When trigonal NbCrCN (P3m1, trigonal) is calculated with PBEsol, the formation energy from the elements is -0.48 eV/atom.
We ran PBEsol on orthorhombic NbTi3Si4 (Pmmm, orthorhombic) and found that its formation energy from the elements is -0.57 eV/atom.
When beta-HGaO2 (Pmn21) is calculated with r2SCAN, the formation energy from the elements is -1.73 eV/atom. Measurements on HGaO2 (Pnma) find a formation enthalpy of -705.1 kJ/mol (powder, from solubility measurements and heat-capacity entropy).
We ran PBE on TaAg (Cmmm) (remark: doubtful: it includes the strain energy of another functional's geometry) and found that its formation energy from the elements is 0.37 eV/atom.
When monoclinic ZrTiSn2S8 (P2/m, monoclinic) is calculated with MACE-MPA-0 (machine-learned potential) (remark: doubtful: it includes the strain energy of another functional's geometry), the formation energy from the elements is -0.82 eV/atom.
When NbMoN2 (P-6m2) is calculated with PBE, the formation energy from the elements is -0.78 eV/atom.
When cubic Cu2AuSn (Fm-3m, cubic) is calculated with PBE, the formation energy from the elements is 0.01 eV/atom.
When monoclinic HfV3O8 (C2/m, monoclinic) is calculated with r2SCAN (remark: doubtful: it includes the strain energy of another functional's geometry), the formation energy from the elements is -2.92 eV/atom.
We ran revPBE on orthorhombic Pb2ZrNbO6 (Pmm2, orthorhombic) (remark: doubtful: it includes the strain energy of another functional's geometry) and found that its formation energy from the elements is -2.06 eV/atom.
We ran PBE+U on TlMn4Ni3O12 (Im-3) and found that its formation energy from the elements is -1.47 eV/atom.
When monoclinic Cd6S5Se (Cm, monoclinic) is calculated with MACE-MPA-0 (machine-learned potential), the formation energy from the elements is -0.65 eV/atom.
We ran SevenNet-0+D3(BJ) (machine-learned potential) on PrBiS2Cl2 (P4mm) and found that its formation energy from the elements is -1.54 eV/atom.
When orthorhombic Ge5C3 (Amm2, orthorhombic) is calculated with LAK, the formation energy from the elements is 0.94 eV/atom.
We ran PBEsol on cubic HfZr3Se8 (P-43m, cubic) and found that its formation energy from the elements is -1.10 eV/atom.
When tetragonal HfTiSi2O8 (I-4m2, tetragonal) is calculated with WC, the formation energy from the elements is -3.16 eV/atom.
When rhombohedral AgCuNiSn (R3m, rhombohedral) is calculated with PBEsol, the formation energy from the elements is 0.02 eV/atom.
When rhombohedral LaLu2SbO6 (R32, rhombohedral) is calculated with r2SCAN (remark: doubtful: it includes the strain energy of another functional's geometry), the formation energy from the elements is -3.16 eV/atom.
When rhombohedral ZrNbCSi (R3m, rhombohedral) is calculated with PW91 (remark: doubtful: it includes the strain energy of another functional's geometry), the formation energy from the elements is -0.57 eV/atom.
When trigonal Al3PAs2 (P3m1, trigonal) is calculated with PBE+D3(BJ) (remark: doubtful: it includes the strain energy of another functional's geometry), the formation energy from the elements is -0.47 eV/atom.
We ran PBE on orthorhombic PbSi3 (Fmm2, orthorhombic) and found that its formation energy from the elements is 0.35 eV/atom.
We ran PET-OMat-S+D3(BJ) (machine-learned potential) on tetragonal YSc2AlN4 (I-4m2, tetragonal) and found that its formation energy from the elements is -1.69 eV/atom.
We ran r2SCAN+rVV10 on SnSe (P63mc) and found that its formation energy from the elements is -0.27 eV/atom. Measurements on SnSe (Pnma) find a formation enthalpy of -83.27 kJ/mol (298 K, Knudsen effusion mass spectrometry).
We ran PBEsol on cubic TlMnF4 (P-43m, cubic) and found that its formation energy from the elements is -1.89 eV/atom.
We ran PET-MAD-S 1.6 (machine-learned potential) on tetragonal AgKBr2 (P4/mmm, tetragonal) and found that its formation energy from the elements is -1.17 eV/atom.